DFT results

formula & space group & case & experiment & theory & remark & result \\
\hline
CdHg$_{2}$La & Fm$\bar{3}$m, No. 225 & in the LaHg$_{2}$Tl lattice & - & DFT-r2SCAN & doubtful & average DOS within approximately ±0.2 eV of the Fermi level 0.406 states/eV per atom; average band velocity magnitude at E$_{F}$ 9.172 10⁵ m/s \\
HfFeNi6 & P4/mmm & - & - & PBEsol+SOC & - & calculated band gap 0.00 eV \\
NiPt$_{4}$Fe$_{5}$ & Pmmm, No. 47 & - & - & DFT-r2SCAN & - & average DOS within approximately ±0.2 eV of the Fermi level 0.584 states/eV per atom; DOS spin polarization near E$_{F}$ -47.61 %; maximum local spin moment 3.169 Bohr magnetons \\
Zn$_{2}$Pt$_{3}$V & P4/mmm, No. 123 & - & - & DFT (LDA) & doubtful: it includes the strain energy of another functional's geometry & ΔE$_{f}$ -0.59 eV atom⁻¹ \\
InHgCuTe$_{3}$ & Cm, No. 8 & - & - & DFT-PBEsol & - & compression modulus 47 GPa \\
cubic palladium diselenide & - & under 5 GPa pressure & PdSe2 (Pbca) at ambient pressure: volume 21.20 Å³/atom (diffraction) & PET-MAD-S 1.6 (machine-learned potential) & - & volume 19.3 Å^3/atom \\
Pb$_{3}$Cd$_{2}$S$_{3}$Se$_{2}$ & R$\bar{3}$m, No. 166 & - & - & PET-OMat-S (machine-learned potential) & - & volume 25.6 Å^3/atom \\
GeSnS$_{2}$Se$_{2}$ & Cm, No. 8 & - & - & r²SCAN+D3(BJ) & doubtful & directional harmonic mean hole mass ⟨1/m$_{h}$*⟩⁻¹ 0.578 m0 \\
CoErC & P4$_{2}$/mmc, No. 131 & +0.8% uniaxial strain parallel to [100] & - & DFT-HSE06 & - & average DOS within approximately ±0.2 eV of the Fermi level 0.213 states/eV per atom; DOS spin polarization near E$_{F}$ 27.86 %; maximum local spin moment 2.971 Bohr magnetons \\
VTiHf$_{2}$O$_{8}$ & Pmmm, No. 47 & - & - & DFT-r2SCAN & - & crystallographic density D$_{x}$ 7.150 g/cm³; mean nearest-neighbor separation 1.973 Å; unit-cell edge length a 6.147 Å; b lattice parameter 6.633 Å; cell parameter along the c axis 6.650 Å \\
AlCr$_{2}$VB$_{4}$ & Pmmm, No. 47 & - & - & SevenNet-l3i5 (machine-learned potential) & - & ΔE$_{f}$ -0.60 eV atom⁻¹ \\
Zr$_{2}$SrBaO$_{6}$ & Amm2, No. 38 & - & - & WC & doubtful & directional harmonic mean hole mass ⟨1/m$_{h}$*⟩⁻¹ 1.204 m0 \\